Computed values

## dicesium sodium yttrium hexachloride (Cs$_{2}$NaYCl$_{6}$) (Fm$\bar{3}$m, #225), using the Cs$_{2}$NaLaCl$_{6}$ cell parameters
PBEsol results
mean distance to the nearest neighbour: 2.892 Å
mean distance from the Y site to its 6 nearest neighbours: 2.625 Å

## TiCuAl2 (Imm2), +4.5% uniaxial strain along [010]
PBE results
lattice constant a: 2.722 Å
lattice constant b: 9.268 Å
lattice constant c: 4.894 Å
density: 4.448 g/cm³
mean distance to the nearest neighbour: 2.671 Å
shortest distance from Cu to its first shell of neighbours: 2.654 Å

## CaCuOTe (Pmmm, #47)
PBE+D4 results
volume: 22.5 Å³ per atom

## Cd$_{4}$Hg$_{2}$SeS$_{5}$ (P3m1, #156), (11$\bar{2}$0) in-plane biaxial strain of +4.5%
HSEsol results
remark: doubtful: the step to a band edge, which was taken from another method's bands, may not hold here
calculated smallest direct gap: 0.581 eV

## LaYSc$_{2}$O$_{6}$ (R32, #155)
r2SCAN results
hole mass (harmonic mean over directions): 0.843 m_e

## Ta$_{3}$Ga$_{2}$ (P4/mbm, #127), (110) in-plane biaxial strain of +1%
PET-OMat-S (machine-learned potential) results
energy relative to the unstrained cell: 3.391 meV/atom
mean in-plane stress, positive in tension: 3.171 GPa

## InAlGa2N3P (Pm), -2% biaxial strain in the (001) plane
PBE results
volume: 14.3 Å³ per atom

## monoclinic nickel diphosphide, (100) in-plane biaxial strain of -0.8%
PBEsol results
remark: doubtful: the gap is so narrow that the bands may be inverted
hole mass (harmonic mean over directions): 0.123 m_e

## MnFe$_{2}$Nb$_{2}$O$_{8}$ (C2/c, #15)
r2SCAN results
largest spin moment on one atom: 4.520 μB

## TaNbRu$_{5}$Rh (Pmm2, #25)
PBE results
density of states within about 0.2 eV of the Fermi level: 1.098 states/eV per atom

## Al4As3Sb (Pmm2)
LAK results
lowest optical phonon at the zone centre (negative if imaginary): 77.15 cm⁻¹

## Ti$_{2}$TaNbRu$_{4}$ (P4/mmm, #123), uniaxial strain ε = -1% along [110]
r2SCAN results
calculated band gap: 0.00 eV

## IrSi2 (Fm-3m), -2.4% uniaxial strain along [001]
PBEsol results
remark: without LO-TO splitting
top optical phonon: 329 cm⁻¹

## L12 Cu$_{3}$Ag, (001) in-plane biaxial strain of -2%
r2SCAN results
remark: doubtful
mean Fermi velocity: 8.822 10⁵ m/s

## InGaSe3 (P63/mmc)
PBEsol results
volume: 24.7 Å³ per atom

## wurtzite gallium monoarsenide
HSE06 results
calculated band gap: 1.28 eV
expt.: GaAs (ZnS type, F-43m): band gap 1.35 eV (298 K)

## Ba2ScNbO6 (Pmm2)
PBE results
hole mass (harmonic mean over directions): 1.636 m_e

## monoclinic sodium nickel dioxide
PBE results
volume: 10.2 Å³ per atom
expt.: volume 9.98 Å³/atom (diffraction)

## platinum (Pt)
PBE results
density of states within about 0.2 eV of the Fermi level: 1.880 states/eV per atom
mean Fermi velocity: 4.061 10⁵ m/s
shear modulus (Hill average): 62.97 GPa
Young's modulus (Hill average): 174.7 GPa
elastic constant C11: 323.3 GPa
elastic constant C12: 224.7 GPa
expt.: shear modulus 61 GPa (fcc, commercial purity), Young's modulus 167 GPa (polycrystal, drawn), C11 347 GPa (cubic, single crystal, 298 K), C12 254 GPa (fcc)

## Ru$_{2}$PS$_{2}$Br (P2$_{1}$, #4), (001) in-plane biaxial strain of +2.25%
LDA results
lattice constant a: 5.830 Å
lattice constant b: 5.796 Å
lattice constant c: 5.698 Å
density: 6.507 g/cm³
mean distance to the nearest neighbour: 2.266 Å
shortest distance from Br to its first shell of neighbours: 2.465 Å

## KCoNiIn$_{9}$ (P$\bar{6}$m2, #187)
PBE results
remark: doubtful: the k-mesh, or the interpolation on it, may be too coarse
density of states within about 0.4 eV of the Fermi level: 0.323 states/eV per atom

## NbZrCN (P4/mmm), at 8 GPa
LDA results
density of states at the Fermi level: 0.342 states/eV per atom
mean Fermi velocity: 8.039 10⁵ m/s

## magnesium metagermanate (MgGeO$_{3}$) (C2/m, #12)
PBE0@PBE results
calculated band gap: 5.46 eV
expt.: MgGeO3 (Pbca): optical gap 5.68 eV (polycrystal, 295 K, diffuse reflectance)

## ScGaB$_{2}$N$_{4}$ (P$\bar{4}$2m, #111), uniaxial strain ε = -0.8% along [110]
SCAN results
mean electron mass: 1.11 electron masses

## thallium hexachlorostannate (Tl$_{2}$SnCl$_{6}$) (Fm$\bar{3}$m, #225), (110) in-plane biaxial strain of +1.6%
PBE results
density: 4.432 g/cm³
mean distance to the nearest neighbour: 2.701 Å
shortest distance from Tl to its first shell of neighbours: 3.504 Å
longest distance from Tl to its first shell of neighbours: 3.838 Å
strain normal to the (110) plane: -0.956 %

## lutetium orthoniobate (LuNbO$_{4}$) (Cmmm, #65)
PBE results
lowest optical phonon at the zone centre (negative if imaginary): -186.5 cm⁻¹

## Mg$_{2}$SnGeO$_{6}$ (R3, #146), +2.25% shear deformation between [0001] and [11$\bar{2}$0]
RPBE results
remark: doubtful: it includes the strain energy of another functional's geometry
energy relative to the unstrained cell: 1.382 meV/atom

## InCu$_{7}$O$_{4}$ (P2/m, #10)
SevenNet-0+D3(BJ) (machine-learned potential) results
remark: doubtful: it relaxed to a cell whose proportions differ from the given one's by over 8%
shear modulus (Hill average): 19.49 GPa
Young's modulus (Hill average): 55.54 GPa

## ordered Si$_{0.5}$Ge$_{0.5}$ (R$\bar{3}$m, #166)
PBEsol results
calculated band gap: 0.32 eV
expt.: Si0.5Ge0.5 (alloy, amorphous): optical gap 1.45 eV (film, hydrogenated a-Si,Ge:H, about 50 at.% Ge, glow discharge, Tauc plot)

## NiCu2Zn (P4/mmm)
r2SCAN results
energy of formation: -0.12 eV per atom

## AlC (P63/mmc)
LAK results
density of states within about 0.2 eV of the Fermi level: 0.516 states/eV per atom
mean Fermi velocity: 5.227 10⁵ m/s

## InGa5As6 (P31m)
PBEsol results
energy of formation: -0.28 eV per atom